Simulation summary

[PBE] In (Cmme), P = 1 GPa: V/N = 26.7 A^3/atom [experiment: In (I4/mmm) at ambient pressure: volume = 26.14 Å³/atom (diffraction)]
[PBE+D3(BJ)] BiSbSeTe2 (R3m), -2.4% uniaxial deformation along [0001]: V/N = 30.2 A^3/atom
[SevenNet-l3i5+D3(BJ) (machine-learned potential)] ordered In0.5Al1.5O3 (Cm): V/N = 10.7 A^3/atom
[WC] YF3 (Fm-3m): V/N = 10.5 A^3/atom [experiment: YF3 (Pnma): volume = 11.95 Å³/atom (diffraction)]
[PBEsol] ScTaReZn (F-43m): V/N = 16.3 A^3/atom
[r²SCAN] ilmenite NaBiO3: V/N = 14.3 A^3/atom [experiment: volume = 14.30 Å³/atom (diffraction)]
[r²SCAN] Mg2SbI (P-6m2), P = 0.5 GPa: V/N = 28.5 A^3/atom
[PBEsol] Zn3Sb2S2Cl8 (C2/m): V/N = 23.2 A^3/atom